Calculated properties

## Li16NiFe8B7O32 (C2, monoclinic)
hybrid DFT (HSE06) results
remark: the magnetic order is undecided
site magnetic moment (max.): 3.80 μ_B
μ0M: 0.06 T
energy by which FM order is favored over the best competing order: -60 meV per magnetic atom

## β-cobalt
r²SCAN+rVV10 results
site magnetic moment (max.): 1.95 μ_B
μ0M: 2.00 T
absolute value of the spin polarization at EF: 59 %
energy by which FM order is favored over the best competing order: 271 meV per magnetic atom
measured: saturation magnetisation 1.759 T (γ); Co (cubic close-packed (fcc), nanocrystalline, Fm-3m): ordered moment 1.8 μB (film, 21.6 nm, for Co, 300 K, SQUID magnetometry)

## Sc2CoIr5B2 (P4/mbm)
DFT (r2SCAN) results
site magnetic moment (max.): 2.40 μ_B
μ0M: 0.04 T
absolute value of the spin polarization at EF: 1 %
energy by which FM order is favored over the best competing order: -9 meV per magnetic atom
measured: saturation moment per atom 0.12 μB (approximate)

## Sc15VC8 (P3m1, trigonal)
DFT (PBEsol) results
site magnetic moment (max.): 0.37 μ_B
μ0M: 0.00 T
absolute value of the spin polarization at EF: 0.00 %
energy by which FM order is favored over the best competing order: -5 meV per magnetic atom

## MnGa7Al24N32 (Cm, monoclinic)
r²SCANh results
remark: the magnetic order is undecided
site magnetic moment (max.): 3.23 μ_B
μ0M: 0.07 T

## Sc5Co2Ir (I4/mcm, tetragonal)
DFT (r2SCAN) results
site magnetic moment (max.): 0.81 μ_B
μ0M: 0.00 T
absolute value of the spin polarization at EF: 0.00 %
energy by which FM order is favored over the best competing order: -4 meV per magnetic atom

## GdCo3B2 (P6/mmm, hexagonal)
DFT (r2SCAN) results
remark: the magnetic order is undecided
site magnetic moment (max.): 7.05 μ_B
μ0M: 0.00 T
absolute value of the spin polarization at EF: 0.00 %
measured: net moment 1.09 μB/atom (extrapolated to 0 K and infinite field, at 4.2 K, by magnetometry, on a polycrystal)

## YGa (Cmcm, orthorhombic)
DFT (r2SCAN) results
site magnetic moment (max.): 0.10 μ_B
μ0M: 0.06 T
absolute value of the spin polarization at EF: 42 %
energy by which FM order is favored over the best competing order: 11 meV per magnetic atom

## BaCo2P2 (I4/mmm, tetragonal)
DFT (r2SCAN) results
remark: the magnetic order is undecided
site magnetic moment (max.): 0.56 μ_B
μ0M: 0.14 T
absolute value of the spin polarization at EF: 41 %
energy by which FM order is favored over the best competing order: 1 meV per magnetic atom

## La7Cu16ScO32 (C2, monoclinic)
hybrid DFT (HSE06) results
remark: the magnetic order is undecided
site magnetic moment (max.): 0.71 μ_B
μ0M: 0.00 T
energy by which FM order is favored over the best competing order: -1 meV per magnetic atom

## Sc12Ni6Sn (Im-3, cubic)
DFT (r2SCAN) results
remark: the magnetic order is undecided
site magnetic moment (max.): 0.04 μ_B
μ0M: 0.05 T
absolute value of the spin polarization at EF: 32 %
energy by which FM order is favored over the best competing order: 1 meV per magnetic atom

## ErCo3Ni2 (P6/mmm, hexagonal)
DFT (r2SCAN) results
remark: 4f moments left out
site magnetic moment (max.): 1.86 μ_B
μ0M: 0.84 T
absolute value of the spin polarization at EF: 70 %
energy by which FM order is favored over the best competing order: 25 meV per magnetic atom

## Sc2Mn3Co (Cmcm, orthorhombic)
DFT (r2SCAN) results
site magnetic moment (max.): 3.43 μ_B
μ0M: 0.30 T
absolute value of the spin polarization at EF: 15 %
energy by which FM order is favored over the best competing order: -99 meV per magnetic atom

## PrNi3Ge2 (P6/mmm, hexagonal)
DFT (r2SCAN) results
remark: 4f moments left out
site magnetic moment (max.): 0.35 μ_B
μ0M: 0.15 T
absolute value of the spin polarization at EF: 10 %
energy by which FM order is favored over the best competing order: 6 meV per magnetic atom

## Ba3La8BiF32 (P1)
PBE0 results
remark: the magnetic order is undecided
site magnetic moment (max.): 0.18 μ_B
μ0M: 0.02 T

## DyMn2Si2 (I4/mmm)
DFT (r2SCAN) results
remark: 4f moments left out
site magnetic moment (max.): 2.36 μ_B
μ0M: 0.00 T
absolute value of the spin polarization at EF: 0.00 %
energy by which FM order is favored over the best competing order: -30 meV per magnetic atom
measured: saturation moment per atom 1.31 μB (ThCr2Si2 type, powder, 4.2 K, at 20 kOe, Faraday method)